Calculated properties

Crystal & Symmetry & Case & Theory & Remark & Theoretical bandgap energy [eV] & experiment \\
\hline
claudetite (As2O3) & P21/c & - & HSE06@PBE & - & 4.95 & band gap = 4.0 eV (monoclinic) \\
(101)-oriented BaCl4Sr surface & #123 & 4.1 Å film & PBEsol & - & 5.00 & - \\
SSeSn & #6 & 2D form, 2 layers & HSE06@PBE & - & 1.48 & SSeSn (alloy, P-3m1): band gap = 1.59 eV (nanostructure, diffuse reflectance) \\
α-CsReO4 & I41/amd & (001) surface, 7.3 Å film & HSE06@PBE & - & 6.00 & - \\
As3GaIn2 & #9 & - & HSEsol & - & 0.60 & - \\
AgBiCr2O8 & #82 & - & HSEsol & - & 2.37 & - \\
Al5PAs3Sb & Imm2 & - & r2SCAN & - & 1.43 & - \\
C14 ScMn2 & P63/mmc & (10-10) surface, 8.4 Å film & PBEsol & doubtful & 0.00 & - \\
CIY & #12 & - & LDA & - & 0.00 & band gap = 0 eV (a metal, no gap) \\
BN & #42 & 2D form, 3 layers & HSE06@PBE & - & 5.12 & BN (hexagonal, P63/mmc): band gap = 5.9 eV (monolayer, 298 K, approximate value) \\
AlBN2 & #115 & - & PBEsol & - & 2.92 & - \\
alpha-GeSe & #62 & 2D form, 3 layers & rev-vdW-DF2 & - & 0.91 & GeSe (Pnma): band gap = 1.26 eV (nanostructure, 4 layers, diffuse reflectance) \\